{"formula": "3C-AlN", "case": "-0.75% uniaxial strain along [111]", "xc": "PBE0", "computed band gap [eV]": 5.25, "experiment": "unstrained AlN (zincblende, F-43m): band gap = 5.4 eV (0 K)"}
{"formula": "InGa3Al2N6", "sg": "C222", "xc": "DFT-PBEsol", "computed band gap [eV]": 1.76}
{"formula": "Cu2VTeS3", "sg": "Cm", "case": "-0.75% biaxial strain in the (001) plane", "xc": "revTPSS", "computed band gap [eV]": 0.00}
{"formula": "HfPdNi2Ge2", "sg": "P4mm", "case": "+3% biaxial strain in the (001) plane, other dimensions held", "xc": "HISS+SOC", "computed band gap [eV]": 0.00}
{"formula": "K2LiIrCl6", "sg": "I4/m", "xc": "DFT-r2SCAN", "computed band gap [eV]": 2.04}
{"formula": "Cd3HgS2Te2", "sg": "P3m1", "case": "+2% uniaxial strain along [0001]", "xc": "DFT-HSE06", "remark": "doubtful: the gap is so narrow that the bands may be crossed or inverted", "computed band gap [eV]": 0.12}
{"formula": "Zr3Pt4As4", "sg": "I-42m", "case": "on the lattice of Zr3Pt4Sb4", "xc": "HISS", "computed band gap [eV]": 0.93}
{"formula": "Rb2AuCl", "sg": "Cmcm", "xc": "optB86b-vdW", "computed band gap [eV]": 0.55}
{"formula": "MgZnO2", "sg": "Cmmm", "case": "+1% biaxial strain in the (001) plane", "xc": "rMGGAC", "computed band gap [eV]": 2.70, "experiment": "Mg0.5Zn0.5O (alloy): band gap = 4.5 eV (film)"}
{"formula": "Ni2CuAl", "sg": "I4/mmm", "case": "-0.5% biaxial strain in the (001) plane", "xc": "DFT-HSE06", "computed band gap [eV]": 0.00}
{"formula": "Mg2C", "sg": "Fm-3m", "case": "+3% biaxial strain in the (001) plane, other dimensions held", "xc": "BLYP", "computed band gap [eV]": 0.91}
{"formula": "Ga5P4As", "sg": "R3m", "case": "on the lattice of Ga5P4Sb", "xc": "DFT-HSE06", "computed band gap [eV]": 1.78, "experiment": "unstrained GaP0.8As0.2 (alloy, F-43m): band gap = 2.06 eV (polycrystal, indirect, photovoltaic and luminescence)"}
{"formula": "TaNb2V2", "sg": "Cm", "xc": "WC", "computed band gap [eV]": 0.00}
{"formula": "BSe", "sg": "R-3m", "case": "+1% biaxial strain in the (0001) plane", "xc": "LMBJ", "computed band gap [eV]": 2.53}
{"formula": "rhombohedral LaAlO3", "sg": "R-3c", "case": "-3% biaxial strain in the (0001) plane", "xc": "DFT-HSE06", "computed band gap [eV]": 4.90, "experiment": "unstrained LaAlO3 (perovskite, R-3c): band gap = 5.6 eV"}
{"formula": "AlB2N3", "sg": "I-4m2", "xc": "DFT-HSE06", "computed band gap [eV]": 4.58}
{"formula": "Hf2V2N3", "sg": "I4/mmm", "xc": "PBEsol+DMFT", "computed band gap [eV]": 0.00}
{"formula": "post-perovskite MgGeO3", "sg": "Cmcm", "case": "+1% biaxial strain in the (100) plane", "xc": "HSE12", "computed band gap [eV]": 5.13, "experiment": "unstrained MgGeO3 (Pbca): optical gap = 5.68 eV (polycrystal, 295 K, diffuse reflectance)"}
{"formula": "TiAl2Si", "sg": "I4/mmm", "xc": "HISS+SOC", "computed band gap [eV]": 0.00}
{"formula": "GePb9", "sg": "R3m", "xc": "DFT-HSE06", "computed band gap [eV]": 0.00}
{"formula": "LaAl3", "sg": "R-3m", "xc": "HISS+SOC", "computed band gap [eV]": 0.00}
{"formula": "Ti2CO", "sg": "R3m", "xc": "r²SCAN+D3(BJ)", "computed band gap [eV]": 0.00}
{"formula": "Ir2PdLi3", "sg": "Cmmm", "case": "on the lattice of Ir2PdZn3", "xc": "DFT-PBEsol", "computed band gap [eV]": 0.00}
{"formula": "Cu2CdSnS2Se2", "sg": "C2", "case": "-0.75% biaxial strain in the (001) plane", "xc": "DFT-r2SCAN", "remark": "doubtful: the gap is so narrow that the bands may be crossed or inverted", "computed band gap [eV]": 0.14}